- La2Sr2O5 (space group No. 63): r2SCAN meta-GGA (remark: without LO-TO splitting) maximum zone-center phonon frequency (no LO-TO splitting) 513 cm⁻¹
- PbAgSbTe3 (space group No. 156): r²SCANh cell volume per atom 30.7 Å³/atom
- Ga2Ti5C3 (space group No. 166): r2SCAN meta-GGA ΔH_f -0.90 eV per atom
- HfZr3C2 (space group R-3m), (01-12) surface: r2SCAN meta-GGA surface energy σ 1.89 J/m^2
- cubic MgPb2TeO6: a fit to the RPA's screening (on r²SCAN's bands) reciprocal screening length 1.39 Å⁻¹
- IrMgO4 (space group No. 13): r2SCAN meta-GGA calculated minimum vertical gap between the valence and conduction bands 0.58 eV
- Fe2YB2(001) surface (space group No. 139): RPBE (remark: on (001), next to B, Fe and Y) RPBE energy barrier for N2 dissociation from the molecularly adsorbed state 1.43 eV, E_a(N2(g) dissociative adsorption, RPBE) 1.02 eV, RPBE energy of N2 fragments coadsorbed on neighboring sites -1.23 eV, DFT-RPBE transition state energy for dissociative chemisorption of N2 1.024 eV
- GaAl4Sb5 (space group Imm2), interstitial H: r²SCAN+rVV10, against HSE06's band edges depth ΔE of the deepest defect level from the closer of E_c and E_v 0.56 eV, depth of the donor charge transition level from the CBM 1.04 eV, acceptor charge transition level referenced to the VBM 0.56 eV, formation energy of interstitial H⁺ with the Fermi level at the valence band maximum 1.37 eV
- Bi3Pd2Sr2 (space group No. 63): r²SCAN+rVV10 shear modulus 22 GPa, modulus of elasticity 58 GPa
- wolframite-type MgWO4 (space group P2/c), (100) surface: r²SCAN+rVV10 (remark: may be polar) surface energy σ 3.70 J/m^2
- Al4Fe3Mn2(11-20) surface (space group No. 164), slab: large: RPBE ΔE_H (RPBE) -0.63 eV
- AlCu3Pt4(114) surface (space group No. 139): RPBE ΔE_H (RPBE) -0.41 eV, ΔE_S (RPBE) -1.13 eV, hydrogen adsorption energy minus sulfur adsorption energy calculated with the RPBE functional 0.73 eV
- Ir5FeSc2B2(110) surface (space group No. 127): RPBE ΔE_H (RPBE) -0.70 eV, ΔE_S (RPBE) -2.314 eV, hydrogen adsorption energy minus sulfur adsorption energy calculated with the RPBE functional 1.61 eV
- In2Co (space group No. 70): r²SCAN+rVV10 calculated density 8.78 g/cm3, decomposition energy (negative if stable) 47 meV atom⁻¹, E_coh per atom 3.40 eV per atom, density of states at the Fermi energy 0.50 per eV per atom [experimental value: density 8.68 g/cm³ (CuMg2 type)]
- ZrPb2Se4 (space group No. 55): HSE06 hybrid DFT calculated minimum vertical gap between the valence and conduction bands 1.39 eV, calculated E_g (with SOC) 1.18 eV
- In2PbK2O6 (space group No. 63): r2SCAN meta-GGA calculated energy band gap 2.19 eV
- MnFe4Si3 (space group Amm2), (001) surface, slab: large: learned potential, on a structure that it relaxed and DFT didn't MLIP adsorption energy of O (MLIP-relaxed structure, no DFT relaxation) -0.70 eV
- LiFeO2 (space group P41212), neutral O vacancy, O-rich: r²SCAN+U E_f 4.22 eV
- RuNbO4 (space group I41md), (100) surface: PET-MAD, on structures that it relaxed and DFT didn't (remark: on (100), with the saddle 0.31 eV below the gas) activation energy for dissociative chemisorption of H2O(g) (ML potential energies and geometries) 0.00 eV
- CdAg2SiTe2Se2 (space group No. 42): r²SCAN+rVV10 ΔH_f -0.28 eV per atom
- TiNi4GeO8 (space group No. 216), element: O: r2SCAN meta-GGA surface V_O formation energy 2.47 eV
- manganocolumbite (Nb2MnO6): r2SCAN meta-GGA ΔH_f -2.76 eV per atom
- Mg2B(0001) surface (space group No. 164): PET-MAD, on structures that it relaxed and DFT didn't (remark: on the second side of (0001), nearest to Mg) activation energy for H2O* dissociation (ML potential energies and geometries) 0.17 eV, H2O dissociation TS energy from a machine-learning potential on structures it optimized -0.35 eV
- CaBa2O3 (space group No. 164), V_O^{0}, in the oxygen-rich limit: r2SCAN meta-GGA E_f 6.03 eV
- SnZnCa (space group No. 194): r2SCAN meta-GGA net spin moment 0.00 Bohr magnetons per atom
- maricite NiNaPO4: r²SCAN+U shear modulus 50 GPa, modulus of elasticity 130 GPa
- Cu2VTi (space group No. 129): r2SCAN meta-GGA net spin moment 0.00 Bohr magnetons per atom
- Mg5Ga7O16H (space group No. 1), spin polarisation off: r2SCAN meta-GGA cell volume per atom 10.0 Å³/atom
- Mg5Sr (space group No. 194): r2SCAN meta-GGA net spin moment 0.00 Bohr magnetons per atom
- V3GaN (space group Cmcm), (130) surface: r2SCAN meta-GGA (remark: on (130), with the saddle 0.42 eV below the gas) kinetic barrier to dissociative adsorption of H2 gas with the r2SCAN meta-GGA 0 eV
- NbTa2C2 (space group No. 15), P_i: r2SCAN meta-GGA P–host binding energy for a single guest atom -0.50 eV, relaxation volume of one P interstitial 13.8 Å³, Δμ_tot of the cell upon incorporation of a single P atom 0.00 Bohr magnetons
- rock-salt SnSe (space group Fm-3m): r²SCAN+rVV10 cell volume per atom 26.8 Å³/atom [experimental value: volume 27.27 Å³/atom (diffraction)]